First-principles data

Q: What does r2SCAN+rVV10 give for Fm-3m TaC(100) on Pbcn W2C(111)?
A: The work of separation is 3.58 J m⁻², the shortest interatomic distance across the interface is 2.02 Å and the contact potential difference is -0.820 eV.

Task: estimate the r2SCAN+rVV10 result for cubic NaCl (100) on tetragonal HfO2 (100), coincidence cell 2.
Answer: work of separation 0.656 J m⁻², shortest interatomic distance across the interface 2.22 Å and interfacial dipole shift -0.144 eV

Q: What does r2SCAN give for a (102)-oriented LiCa2YHf3ZrO12 surface [P41]?
A: The surface energy σ is 1.50 J m⁻².

Q: What does r2SCAN+rVV10 with HSE06 band edges give for the cubic MgAl2O4 (100)/mullite-type Bi2Al4O9 (001) heterojunction, coincidence cell 3?
A: The valence band discontinuity ΔE_v (positive if higher in the film) is -1.23 eV and the conduction band discontinuity ΔE_c (positive if higher in the film) is 2.18 eV.

Q: What does HSE06+SOC give for the GaAs/Zn0.75Cd0.25S0.4375Se0.5625 heterojunction on GaAs(110)?
A: The valence band discontinuity ΔE_v (positive if higher in the first layer) is 1.13 eV, the calculated energy gap of the first layer is 1.30 eV and the calculated energy gap of the second layer is 2.31 eV.

Q: What does r2SCAN+rVV10 give for cubic SrTiO3 (100) on cubic Cu3NbSe4 (100)?
A: The shortest interatomic distance across the interface is 1.84 Å.

Q: What does r2SCAN give for Nb2CoB2 [P4/mbm]?
A: The density ρ is 7.81 g/cm^3, the E_hull (compound itself excluded from the hull) is 18 meV per atom, the atomisation energy per atom is 6.66 eV atom⁻¹ and the DOS(E_F) is 0.31 per eV per atom.

Q: What does r2SCAN give for a (10-1)-oriented CuInTiTe3 surface [P21/m]?
A: The surface energy σ is 0.26 J m⁻².

Task: estimate the r2SCAN+rVV10 result for bilayer Ta2AgS4.
Answer: k_n 76.9 GPa/nm, interlayer sliding stiffness 11.8 GPa/nm and z_min(upper-layer nuclei) − z_max(lower-layer nuclei) 3.04 Å

Q: What does r2SCAN+rVV10 give for Fm-3m TiC(100) on I41/amd HfSiO4(110) (remark: this method failed a lab check: work of separation)?
A: The work of separation is 0.908 J m⁻².

Q: What does r2SCAN+rVV10 give for TeO3 [Cmcm]?
A: The calculated band gap is 1.74 eV.
In the lab, TeO3 (R-3c) shows a band gap of 3.1 eV (reanalysis of a published diffuse reflectance spectrum).

Task: estimate the r2SCAN+rVV10 with HSE06 band edges result for Pm-3m LaB6(111) on Fm-3m BaF2(111) (remark: this method failed a lab check: a barrier's change between two metals on one substrate).
Answer: electron injection barrier 2.86 eV and hole injection barrier 5.98 eV

Q: What does r2SCAN+rVV10 with HSE06 band edges give for the tetragonal LaOCl (001)/cubic PbS (100) heterojunction, coincidence cell 2?
A: The valence band discontinuity ΔE_v (positive if higher in the film) is -3.60 eV and the conduction band discontinuity ΔE_c (positive if higher in the film) is 1.56 eV.

Q: What does r2SCAN give for HfZr4Ta2Nb3Al30 [I4mm]?
A: The density ρ is 5.02 g/cm^3, the E_hull (compound itself excluded from the hull) is 26 meV per atom, the atomisation energy per atom is 4.75 eV atom⁻¹ and the DOS(E_F) is 0.24 per eV per atom.

Task: estimate the r2SCAN result for Ta2Co [I4/mcm].
Answer: shear modulus 83 GPa and E 222 GPa

Q: What does r2SCAN+rVV10 give for tetragonal NbP (103) on cubic CaF2 (111) (remark: this method failed a lab check: work of separation)?
A: The work of separation is 0.568 J m⁻².

Q: What does r2SCAN+rVV10 with HSE06 band edges give for Fm-3m CaF2(111) on P63/mmc MoS2(0001)?
A: The valence band discontinuity ΔE_v (positive if higher in the film) is -4.16 eV and the conduction band discontinuity ΔE_c (positive if higher in the film) is 3.88 eV.

Q: What does r2SCAN+rVV10 give for Tl3Ga5O12 [Cm]?
A: The cell volume per atom is 12.6 Å^3/atom.

Q: What does r2SCAN+rVV10 with HSE06 band edges give for the cubic NaCl (110)/cubic Ca3BiN (110) heterojunction?
A: The valence band discontinuity ΔE_v (positive if higher in the film) is -4.61 eV and the conduction band discontinuity ΔE_c (positive if higher in the film) is 1.36 eV.

Q: What does HSE06+SOC give for the CdTe0.6875Se0.3125/In0.75Al0.25As0.75Sb0.25 heterojunction on CdSe0.6875Te0.3125(110) (remark: this method failed a lab check: barrier for electrons)?
A: The conduction band discontinuity ΔE_c (positive if higher in the second layer) is -0.546 eV.

Q: What does r2SCAN give for Ti5Zn2GaN2 [P-6m2]?
A: The density ρ is 5.68 g/cm^3, the E_hull (compound itself excluded from the hull) is 98 meV per atom, the atomisation energy per atom is 4.86 eV atom⁻¹ and the DOS(E_F) is 0.47 per eV per atom.

Task: estimate the HSE06+SOC result for the In0.5Al0.125Ga0.375As/Ga0.375In0.625P heterojunction on InP(001).
Answer: conduction band discontinuity ΔE_c (positive if higher in the second layer) 0.284 eV, valence band discontinuity ΔE_v (positive if higher in the first layer) 0.225 eV, calculated energy gap of the first layer 0.825 eV and calculated energy gap of the second layer 1.33 eV

Task: estimate the HSE06+SOC result for the Ga0.1875Al0.8125N/Ga0.8125Al0.1875N heterojunction on AlN(0001).
Answer: conduction band discontinuity ΔE_c (positive if higher in the second layer) -0.840 eV, calculated energy gap of the first layer 5.18 eV and calculated energy gap of the second layer 3.69 eV

Q: What does r2SCAN give for Mg3Al on amorphous HfO2 (remark: a learned potential made the glass)?
A: The vacuum work function of the electrode cleaved from the insulator is 3.54 eV.